First-principles data

Calculations on TiFe4Zn (space group F-43m) with mBEEF (remark: doubtful: it includes the strain energy of another functional's geometry) yield a ΔH_f of -0.12 eV per atom.

With r2SCAN, we obtain for SrPb2Sb2 (space group R-3m, rhombohedral) a V/N of 35.5 Å3/atom.

With r²SCAN+rVV10, we obtain for LiBiS (space group P21/m, monoclinic) a V/N of 24.2 Å3/atom.

Calculations on CrCoPt6 (space group P4mm) with PBEsol yield an elastic stiffness c33 of 367.2 GPa, an elastic stiffness c44 of 134.8 GPa, a maximum site-projected spin moment of 2.624 μB, a ν (Hill average) of 0.315, a longitudinal sound speed in the polycrystalline material of 4.673 km/s and a v_t (polycrystal) of 2.429 km/s.

With PBEsol, we obtain for LuCu6S8 (space group Fm-3m, cubic) a ν (Hill average) of 0.407, a longitudinal sound speed in the polycrystalline material of 4.747 km/s, a v_t (polycrystal) of 1.877 km/s and a Debye temperature Θ_D from the average sound velocity of 227.1 K.

In experiments on unstrained V3Sn (P63/mmc), the volume is 15.99 Å³/atom (diffraction). With SG4, we obtain for D019 V3Sn (space group P63/mmc) (-0.5% biaxial strain in the (0001) plane) a V/N of 15.0 Å3/atom.

With LDA, we obtain for GaAlSb2 (space group Cm, monoclinic) a calculated energy band gap of 0.00 eV.

Calculations on VFe5 (space group Cmmm, orthorhombic) with r2SCAN (remark: doubtful) yield a ΔH_f of -0.09 eV per atom.

With PBEsol+D3, we obtain for a freestanding sheet of antimony sulfide (uniaxial ε = -1.6% along the shortest lattice translation) an electron affinity χ of 4.12 eV.

With PET-OMat-S (machine-learned potential), we obtain for Hf4FeCu3 (space group Pmmm, orthorhombic) (remark: without LO-TO splitting) a highest phonon wavenumber at q = 0 (without LO–TO splitting) of 190 cm^-1.

Experiment gives GeBr4 (P21/c) at ambient pressure a volume of 34.68 Å³/atom (93 K, diffraction). Calculations on GeBr4 (space group C2/c) (at 8 GPa) with rVV10 yield a V/N of 24.8 Å3/atom.

With LDA, we obtain for NaRuO3 (space group P21/m, monoclinic) (remark: doubtful) a ΔH_f of -1.55 eV per atom.

Calculations on TiMn2Se6 (space group P-3m1, trigonal) with HSE06 yield a density of electronic states g(E) within roughly 0.2 eV on either side of the Fermi level of 0.213 states/eV per atom, a spin polarization P close to the Fermi level of 83.65 % and a maximum site-projected spin moment of 3.684 μB.

With LDA, we obtain for VPt3Zn2 (space group P4/mmm) (remark: doubtful: it includes the strain energy of another functional's geometry) a ΔH_f of -0.59 eV per atom.

With HSE06+D3, we obtain for silicon tetrafluoride (space group C2/c, monoclinic) a calculated energy band gap of 10.26 eV.

Calculations on MgCa (space group Pm-3m) with LDA yield a V/N of 28.9 Å3/atom.

Calculations on W3CrO12 (space group Cm, monoclinic) with HSE06 (remark: doubtful: the cell's symmetry or starting geometry may have kept it from a lower structure) yield a calculated minimum direct band gap of 2.458 eV.

Calculations on a freestanding sheet of SnGeTe4 with HSE06 yield a calculated energy band gap of 0.00 eV.

With r²SCAN+D3(BJ), we obtain for cesium uranate (space group I4/mmm, tetragonal) (ε_biax = +2.25% in the (001) plane) a calculated energy band gap of 2.01 eV.

With r2SCAN, we obtain for MgPd2Zn (space group P4/mmm, tetragonal) (P4/mmm-ordered, unlike-pair fraction 67%) a V/N of 14.6 Å3/atom.

In experiments on C32H34N2O2S2 (P-1) at ambient pressure, the volume is 9.44 Å³/atom (173 K, diffraction). With LDA, we obtain for C32H34N2O2S2 (space group P-1, triclinic) (external pressure of 3 GPa) a V/N of 7.3 Å3/atom.

With PBEsol, we obtain for In2SnBr4 (space group C2/m, monoclinic) (remark: doubtful) a hole eff. mass (directional harmonic avg.) of 0.733 m0.

Calculations on CsCuF6 (space group R-3) (+1.5% biaxial strain in the (10-10) plane) with DD-RSH-CAM yield a calculated energy band gap of 6.13 eV.

With HSE06, we obtain for InGaAs2 (space group R-3m, rhombohedral) a density of electronic states g(E) within roughly 0.4 eV on either side of the Fermi level of 0.443 states/eV per atom.

With PBEsol, we obtain for Co7Pd (space group P-6m2, hexagonal) a ΔH_f of 0.04 eV per atom.

With PBEsol, we obtain for Ba2Cr4As4N (space group Pmmm, orthorhombic) (antiferromagnetic order between adjacent (100) planes) a net magnetization of 0.06 Bohr magnetons per atom.

With optB88-vdW, we obtain for TaW3Se8 (space group Pmm2) (remark: doubtful: it includes the strain energy of another functional's geometry) a ΔH_f of -0.59 eV per atom.

Calculations on MgSiB4 (space group Cmmm) with optB88-vdW (remark: doubtful: it includes the strain energy of another functional's geometry) yield a ΔH_f of 0.17 eV per atom.

Calculations on V5RhIn2 (space group P-4m2, tetragonal) with r²SCAN-L yield a density of electronic states g(E) within roughly 0.2 eV on either side of the Fermi level of 0.724 states/eV per atom.

Calculations on H8Fe3P2O12 (space group P21/c) with HSE06 yield a frequency of the lowest Γ-point optical mode (negative values denote imaginary frequencies) of 76.45 cm^-1.

With PBEsol+SOC, we obtain for Fe3PtO (space group Pm-3m, cubic) (FM configuration) a net magnetization of 1.56 Bohr magnetons per atom.

Calculations on C22H14N2 (space group P21/c) (at 2 GPa) with TASK (remark: doubtful) yield a hole eff. mass (directional harmonic avg.) of 2.276 m0.